Compound  Space group  System  experiment  Theory  Result
PtSn4  Ccce  +2% biaxial strain in the (001) plane  PtSn4 (orthorhombic PtSn4, Ccce): a = 6.418, b = 11.366, c = 6.384 Å (Ccce setting, diffraction refinement, on the paper's own axes)  PBEsol  unit-cell edge length a 6.554 angstrom; unit-cell parameter b 11.59 angstrom; lattice parameter c 6.325 angstrom; calculated density 9.261 g/cm³; average distance from each atom to its closest neighbor 2.795 angstrom; d_min(Sn–first shell) 2.795 angstrom
PdPb2  I4/mcm, #140  +1.5% biaxial strain in the (001) plane  unstrained PdPb2 (I4/mcm): a = 6.859, c = 5.838 Å  r2SCAN  unit-cell edge length a 7.042 angstrom; lattice parameter c 5.827 angstrom; calculated density 11.97 g/cm³; average distance from each atom to its closest neighbor 2.979 angstrom; d_min(Pd–first shell) 2.913 angstrom; longest Pd–neighbour distance in the first coordination sphere 3.013 angstrom
Sn  P63/mmc  -  Sn (β, white, I41/amd): density 7298 kg/m³ (298 K)  PBEsol  unit-cell edge length a 4.620 angstrom; lattice parameter c 15.10 angstrom; calculated density 5.649 g/cm³; average distance from each atom to its closest neighbor 2.826 angstrom; d_min(Sn–first shell) 2.823 angstrom; longest Sn–neighbour distance in the first coordination sphere 2.846 angstrom
Ge4Bi3SbTe10  Pm  -  -  r2SCAN  unit-cell edge length a 9.768 angstrom; unit-cell parameter b 6.049 angstrom; lattice parameter c 10.14 angstrom; calculated density 6.421 g/cm³; average distance from each atom to its closest neighbor 2.844 angstrom; conventional unit cell angle β 92.44 degrees
TiSi6C7  R3m  +0.75% uniaxial strain along [0001]  -  PBEsol  unit-cell edge length a 3.101 angstrom; lattice parameter c 54.24 angstrom; calculated density 3.314 g/cm³; average distance from each atom to its closest neighbor 1.900 angstrom; d_min(C–first shell) 1.887 angstrom; longest C–neighbour distance in the first coordination sphere 2.070 angstrom
RuO4  C2/c, #15  -1.5% biaxial strain in the (100) plane  unstrained RuO4 (monoclinic, C2/c): density 3.29 g/cm³ (relative density)  r2SCAN+D3(BJ)  unit-cell edge length a 9.181 angstrom; unit-cell parameter b 4.243 angstrom; lattice parameter c 8.147 angstrom; calculated density 3.850 g/cm³; average distance from each atom to its closest neighbor 1.688 angstrom; d_min(Ru–first shell) 1.688 angstrom
WSnO4  P4/mmm, #123  +2.4% biaxial strain in the (110) plane  -  PBE  unit-cell edge length a 3.591 angstrom; lattice parameter c 5.247 angstrom; calculated density 9.002 g/cm³; average distance from each atom to its closest neighbor 2.180 angstrom; d_min(O–first shell) 2.158 angstrom; longest O–neighbour distance in the first coordination sphere 2.853 angstrom
NiAlF5  C2/m, #12  -1.6% biaxial strain in the (001) plane  -  PBEsol  unit-cell edge length a 6.936 angstrom; unit-cell parameter b 7.406 angstrom; lattice parameter c 3.444 angstrom; calculated density 3.908 g/cm³; average distance from each atom to its closest neighbor 1.799 angstrom; d_min(Al–first shell) 1.722 angstrom
Ti2GeSi3  C2, #5  -  -  r2SCAN  unit-cell edge length a 4.843 angstrom; unit-cell parameter b 8.338 angstrom; lattice parameter c 4.928 angstrom; calculated density 4.839 g/cm³; average distance from each atom to its closest neighbor 2.553 angstrom; conventional unit cell angle β 119.4 degrees
rocksalt SrS  -  at 4.5 GPa  SrS (Fm-3m) at ambient pressure: a = 6.019 Å; SrS (NaCl type, Fm-3m) at ambient pressure: density 3.7 g/cm³  r2SCAN  unit-cell edge length a 5.901 angstrom; calculated density 3.869 g/cm³; average distance from each atom to its closest neighbor 2.950 angstrom; d_min(Sr–first shell) 2.950 angstrom; longest Sr–neighbour distance in the first coordination sphere 2.950 angstrom; volumetric strain -7.066 %
W2S3Se  Cm, #8  at 2 GPa  -  PBE+D3(BJ)  unit-cell edge length a 12.14 angstrom; unit-cell parameter b 3.173 angstrom; lattice parameter c 5.490 angstrom; calculated density 8.624 g/cm³; average distance from each atom to its closest neighbor 2.421 angstrom; d_min(W–first shell) 2.398 angstrom
MgZnO2  P3m1  -  -  PBE  unit-cell edge length a 3.297 angstrom; lattice parameter c 15.66 angstrom; calculated density 4.112 g/cm³; average distance from each atom to its closest neighbor 1.996 angstrom
Mg2AsBr  R-3m, #166  at 10 GPa  -  PBEsol  unit-cell edge length a 4.679 angstrom; lattice parameter c 11.37 angstrom; calculated density 4.700 g/cm³; average distance from each atom to its closest neighbor 2.842 angstrom; ⟨d⟩ from the Br site to its 2 NNs 2.844 angstrom
ScBiMn2O6  R3, #146  +2.4% uniaxial strain along [0001]  -  PBEsol  unit-cell edge length a 5.302 angstrom; lattice parameter c 14.16 angstrom; calculated density 6.643 g/cm³; average distance from each atom to its closest neighbor 2.019 angstrom; d_min(Sc–first shell) 2.110 angstrom; longest Sc–neighbour distance in the first coordination sphere 2.169 angstrom
AlBN2  P-4m2, #115  -2.4% biaxial strain in the (001) plane  -  LDA  unit-cell edge length a 2.710 angstrom; lattice parameter c 4.165 angstrom; calculated density 3.572 g/cm³; average distance from each atom to its closest neighbor 1.661 angstrom; d_min(Al–first shell) 1.821 angstrom; longest Al–neighbour distance in the first coordination sphere 1.821 angstrom
TiTa8AlC6  P-6m2  -  -  PBE  unit-cell edge length a 3.128 angstrom; lattice parameter c 24.70 angstrom; calculated density 12.65 g/cm³; average distance from each atom to its closest neighbor 2.292 angstrom; d_min(Ti–first shell) 3.026 angstrom; longest Ti–neighbour distance in the first coordination sphere 3.128 angstrom
GaNbS4  P2/m  -0.5% biaxial strain in the (100) plane  -  PBE+D3(BJ)  unit-cell edge length a 5.529 angstrom; unit-cell parameter b 3.404 angstrom; lattice parameter c 6.150 angstrom; calculated density 4.177 g/cm³; average distance from each atom to its closest neighbor 2.409 angstrom; d_min(Ga–first shell) 2.383 angstrom
Sc3SiVO9  P63, #173  -  -  PBE+U  unit-cell edge length a 8.738 angstrom; lattice parameter c 4.739 angstrom
TaMoAs2Cl2  Cm, #8  -2.4% uniaxial strain along [001]  -  PBE+D3(BJ)  unit-cell edge length a 12.27 angstrom; unit-cell parameter b 3.272 angstrom; lattice parameter c 5.594 angstrom; calculated density 7.562 g/cm³; average distance from each atom to its closest neighbor 2.461 angstrom; d_min(Cl–first shell) 2.419 angstrom
Sn3Si  P3m1  -0.75% uniaxial strain along [0001]  -  PBEsol  unit-cell edge length a 4.415 angstrom; lattice parameter c 7.249 angstrom; calculated density 5.215 g/cm³; average distance from each atom to its closest neighbor 2.655 angstrom; d_min(Si–first shell) 2.598 angstrom; longest Si–neighbour distance in the first coordination sphere 2.664 angstrom
InGaAs2  Cm, #8  +1.6% uniaxial strain along [010]  -  PBEsol  unit-cell edge length a 13.73 angstrom; unit-cell parameter b 4.214 angstrom; lattice parameter c 7.173 angstrom; calculated density 5.438 g/cm³; average distance from each atom to its closest neighbor 2.503 angstrom; d_min(As–first shell) 2.449 angstrom
GeC  P63/mmc, #194  at 1.5 GPa  -  r2SCAN+D3(BJ)  unit-cell edge length a 3.204 angstrom; lattice parameter c 6.941 angstrom; calculated density 4.554 g/cm³; average distance from each atom to its closest neighbor 1.850 angstrom; d_min(Ge–first shell) 1.850 angstrom; longest Ge–neighbour distance in the first coordination sphere 1.850 angstrom
Rb6AuCuO2  P-6m2, #187  -  -  PBEsol  unit-cell edge length a 7.487 angstrom; lattice parameter c 6.869 angstrom; calculated density 4.010 g/cm³; average distance from each atom to its closest neighbor 2.870 angstrom; d_min(Cu–first shell) 3.746 angstrom; longest Cu–neighbour distance in the first coordination sphere 4.650 angstrom
Cu4SnSiO8  P2/m  -  -  PBE  unit-cell edge length a 5.180 angstrom; unit-cell parameter b 2.934 angstrom; lattice parameter c 9.902 angstrom; calculated density 5.869 g/cm³; average distance from each atom to its closest neighbor 1.908 angstrom; conventional unit cell angle β 95.92 degrees